{"compound": "Zn4InGaO7", "space_group": "P63/mmc", "system": "+1% uniaxial strain along [1-100]", "method": "PET-OMat-S (machine-learned potential)", "average volume per atom [Å^3/atom]": 12.4}
{"compound": "CdSi", "space_group": "Cmcm", "method": "DFT (PBEsol)", "remark": "doubtful: the cell's symmetry or starting geometry may have kept it from a lower structure", "average volume per atom [Å^3/atom]": 21.5}
{"compound": "Ag2HgGeS2Se2", "space_group": "Fmm2", "method": "DFT (PBEsol)", "average volume per atom [Å^3/atom]": 24.1}
{"compound": "Cs3Au2I", "space_group": "Immm", "method": "DFT (PBEsol)", "average volume per atom [Å^3/atom]": 48.9}
{"compound": "MgZn3S3Se", "space_group": "Amm2", "system": "-2% biaxial strain in the (001) plane", "method": "DFT (r2SCAN)", "average volume per atom [Å^3/atom]": 20.8}
{"compound": "SnHgS2", "space_group": "P3m1", "method": "PET-MAD-S 1.6 (machine-learned potential)", "average volume per atom [Å^3/atom]": 27.7}
{"compound": "BaAl2", "space_group": "Fd-3m", "method": "DFT (PBEsol)", "average volume per atom [Å^3/atom]": 24.6}
{"compound": "ZnO", "space_group": "F-43m", "method": "DFT-LDA", "average volume per atom [Å^3/atom]": 11.4, "observed": "ZnO (P63mc): volume 11.90 Å³/atom (298 K, diffraction)"}
{"compound": "Cu3BiSe4", "space_group": "I-42m", "method": "SevenNet-0 (machine-learned potential)", "average volume per atom [Å^3/atom]": 24.1}
{"compound": "A15 Mo3Sn", "system": "+0.8% biaxial strain in the (110) plane", "method": "r2SCAN+SOC", "average volume per atom [Å^3/atom]": 16.7}
{"compound": "Be3Hg2ZnS6", "space_group": "P3m1", "method": "DFT (PBEsol)", "average volume per atom [Å^3/atom]": 18.3}
{"compound": "YLu3Zr2P6", "space_group": "Amm2", "system": "+1.5% biaxial strain in the (010) plane", "method": "DFT (PBEsol)", "average volume per atom [Å^3/atom]": 20.1}
{"compound": "Hf2Ti3NbN6", "space_group": "P-6m2", "method": "DFT (r2SCAN)", "average volume per atom [Å^3/atom]": 10.4}
{"compound": "Mo3AsP2", "space_group": "P-6m2", "method": "r2SCAN+SOC", "average volume per atom [Å^3/atom]": 15.0}
{"compound": "Sc3Ag2Al", "space_group": "P-3m1", "method": "DFT-LDA", "average volume per atom [Å^3/atom]": 18.5}
{"compound": "NaInH4", "space_group": "Cmcm", "method": "DFT (r2SCAN)", "average volume per atom [Å^3/atom]": 14.9}